Calculated properties

According to HSE06, Na₂CdS₂ [P3₂21, trigonal] has a computed least direct gap of 2.71 eV.
According to HSE06, HoClF₂ [P4₂/mnm, tetragonal] (remark: 4f levels left out) has a computed least direct gap of 7.45 eV.
When CdGeP2 (I-42d) is measured, the band gap is 1.8 eV and the density is 4.48 g/cm³ (chalcopyrite). At the HSEsol level, chalcopyrite cadmium germanium phosphide shows a computed least direct gap of 1.77 eV, a density of 4.69 g/cm³ and an energy above competing phases of -16 meV/atom.
At the HSE06 level, BiAl₂I₇ [P2₁/m, monoclinic] shows a computed least direct gap of 1.34 eV.
As measured, CsF (Fm-3m) has a density of 4.638 g/cm³. According to r²SCANh, CsF [P63/mmc] has a computed least direct gap of 7.17 eV, a density of 4.75 g/cm³ and an energy above competing phases of 8 meV/atom.
When InBr (Cmcm) is measured, the smallest direct gap is 2.33 eV (2 K, polarised reflection). According to HSE06, indium(I) bromide (InBr) [P3̄m1, trigonal] has a computed least direct gap of 2.17 eV.
At the r²SCAN+rVV10 level, Ca2Bi [I4/mmm] shows a computed least direct gap of 0.27 eV.
At the r²SCAN+rVV10 level, MgMnVTe₃ [P6̄c2, hexagonal] shows a computed least direct gap of 1.04 eV.
According to HSE06, Mg(BH4)2 [P-3m1] has a computed least direct gap of 5.97 eV.
According to HSE06, CsTlOF₂ [C2/m, monoclinic] has a computed least direct gap of 4.36 eV and a density of 5.31 g/cm³.
According to PBE, RbTmS2 [R-3m] (remark: 4f levels left out) has a computed least direct gap of 3.08 eV.
According to r²SCAN+rVV10, lithium cuprate (Li₂CuO₂) [Immm, orthorhombic] has a computed least direct gap of 1.81 eV.
According to HSE06, BaWON₂ [Amm2, orthorhombic] has a computed least direct gap of 3.52 eV.
At the HSE06 level, Sr₃La₂Hf₃O₁₂ [P1, triclinic] shows a computed least direct gap of 5.40 eV.
At the HSE06 level, RbLiMoO4 [Cc] shows a computed least direct gap of 6.30 eV, a density of 3.16 g/cm³ and an energy above competing phases of -24 meV/atom.
According to r2SCAN, CsLiPt [P4/nmm, tetragonal] has a computed least direct gap of 1.35 eV.
According to r2SCAN, Mg₂Hg₄Si₃Te₁₁ [P1, triclinic] has a computed least direct gap of 1.47 eV.
At the r²SCAN+U level, FeVF₆ [P4/mmm, tetragonal] shows a computed least direct gap of 1.46 eV.
According to r²SCAN+U, Y₂AlCrO₆ [P2₁/c, monoclinic] has a computed least direct gap of 3.43 eV.
At the HSE06 level, Ca₂SnBr₆ [P3̄m1, trigonal] shows a computed least direct gap of 2.98 eV.
At the r²SCAN+rVV10 level, Cs₃As₂Cl₉ [P3̄m1, trigonal] shows a computed least direct gap of 2.65 eV.
According to r²SCAN+U, MgNiTc₂O₆ [R3, rhombohedral] has a computed least direct gap of 1.68 eV.
According to r²SCAN+U, CoVO(PO₄) [C2/c, monoclinic] has a computed least direct gap of 1.28 eV.
According to r²SCAN0, KMgBe3F9 [P63] has a computed least direct gap of 11.16 eV, a density of 2.36 g/cm³ and an energy above competing phases of 12 meV/atom.